Simulation summary

* Sr3Ga2O6 (R3c): r2SCAN meta-GGA bulk modulus 86 GPa
* Sc3Fe2Si3 (Cmcm): r2SCAN, for its lowest face surface energy γ 1.32 J/m^2, workfunction ϕ 3.22 eV
* Ge4S9 (Pca2_1), (111)-oriented surface: r2SCAN+rVV10 (remark: perhaps lowered by a distortion) surface energy per unit area 0.38 J/m^2
* Pb11MgSn4Te16 (Cm): HSEsol calculated energy band gap 0.27 eV
* AgZnGaSe3 (C222): r2SCAN+rVV10 G 20 GPa, Young's modulus E 54 GPa
* Mg3Hg2Se5 (I-4m2): r2SCAN+rVV10 total magnetic moment per atom 0.00 Bohr magnetons per atom
* Hg8Cd3TiTe12 (P1): r2SCAN+rVV10 maximum on-site magnetic moment 1.44 Bohr magnetons, saturation magnetization 0.00 T, energy of the lowest non-ferromagnetic order relative to the ferromagnetic state -6 meV per magnetic atom
* RbRu2S2 (I4/mmm): r2SCAN+rVV10 mass density 5.86 g/cc, energy above the lowest-energy combination of other phases 19 meV per atom, cohesive energy (E_coh) 4.76 eV per atom, DOS at the Fermi level 0.26 per eV per atom
* hexagonal yttrium oxide sulfide (P-3m1), (01-11)-oriented surface: band alignment in G0W0 (on r2SCAN's bands) G0W0 ionization potential 6.75 eV, E_vac − E_CBM (G0W0, most stable face) 1.84 eV
* WMo (Fd-3m), interstitial B: MS2 (remark: sensitive to the k-mesh) binding energy (BE) of one additional B atom -2.20 eV
* GeSiTe3 (P-31m), (10-12)-oriented surface: r2SCAN+D4 work function 4.83 eV
* HfZr2Rh3 (Immm): r2SCAN+rVV10 total magnetic moment per atom 0.00 Bohr magnetons per atom
* Mn8CoNi9Al18 (C2/m), (11-1)-oriented surface: r2SCAN meta-GGA work function 4.71 eV
* Ir5Pd (Cmmm), (131)-oriented surface: r2SCAN meta-GGA r²SCAN adsorption energy E_ads of molecularly adsorbed H2O -0.48 eV
* HfZr3O (R-3), (11-23)-oriented surface: r2SCAN meta-GGA surface energy per unit area 2.05 J/m^2
* YNiGa (Pnma): r2SCAN meta-GGA G 31 GPa, Young's modulus E 83 GPa
* TiCrB4 (P6/mmm): r2SCAN meta-GGA mass density 4.85 g/cc, energy above the lowest-energy combination of other phases 14 meV per atom, cohesive energy (E_coh) 6.21 eV per atom, DOS at the Fermi level 0.29 per eV per atom
* BaSb2O6 (barium metaantimonate) (P-31m): r2SCAN meta-GGA electron effective mass in the lightest direction 0.40 mₑ, maximum directional electron effective mass 0.61 mₑ, energy of the next band above the CBM at the same k-point, relative to the CBM 2.80 eV, minimum CB to CB+1 separation ΔE_min around the CBM 2.69 eV, splitting between the spin-up and spin-down conduction band minima 0.00 eV, hole effective mass in the lightest direction 3.24 mₑ
* Sr2ZnReO6 (I4/m): r2SCAN meta-GGA cell volume per atom 12.4 Å³ per atom; vs experimental value: volume 12.46 Å³/atom (diffraction)
* Mg2CdTe3 (Cc): DD-r2SCANH with spin-orbit coupling calculated energy band gap 3.03 eV
* Dy2AsSe (Pmmn): r2SCAN+rVV10 bulk modulus 88 GPa
* monoclinic sodium nickelate, (10-1)-oriented surface: DFT (PBEsol) surface energy per unit area 0.37 J/m^2
* Fe11Co5 (P4/mmm): r2SCAN meta-GGA total magnetic moment per atom 2.42 Bohr magnetons per atom
* HfCoGa5 (P4/mmm): r2SCAN meta-GGA bulk modulus 122 GPa
* Cu2MgSiSe4 (Pmn2_1): r2SCAN meta-GGA heat of formation -0.64 eV per atom
* Sc2Si2O7 (P21/c): HSE06 hybrid DFT calculated energy band gap 6.67 eV
* Ba2ZnAs2 (Ibam): r2SCAN+rVV10 equilibrium crystal shape (ECS) elongation 1.09, flatness of the equilibrium crystal habit 1.23, proportion of the equilibrium particle surface occupied by the dominant facet type 29 %, weighted surface energy of the Wulff shape 0.60 J/m^2, 5 nm particle formation energy -1.023 eV per atom, sphericity Ψ of the equilibrium particle shape 0.91
* Nb2WB2 (P4/mbm): r2SCAN meta-GGA G 205 GPa, Young's modulus E 497 GPa
* Sr8Pa3RuF44 (P1): r2SCAN meta-GGA (remark: the magnetic order is undecided) maximum on-site magnetic moment 1.60 Bohr magnetons, saturation magnetization 0.04 T, energy of the lowest non-ferromagnetic order relative to the ferromagnetic state 0.0 meV per magnetic atom
* beta-magnesium sulphate: r2SCAN meta-GGA bulk modulus 77 GPa; vs experimental value: MgSO4 (Cmcm): bulk modulus 64.11 GPa (neutron powder diffraction to 6.4 GPa at room temperature)
* Gd3Ga5O12 (GGG) (Ia-3d), S at an interstitial site: r2SCAN meta-GGA binding energy (BE) of one additional S atom -4.35 eV, relaxation volume of one S interstitial 21.8 Å³, M_tot(host cell + one S atom) − M_tot(host cell) 0.00 Bohr magnetons
* KAg2AsSe4 (I-42m): HSE06 hybrid DFT calculated energy band gap 0.78 eV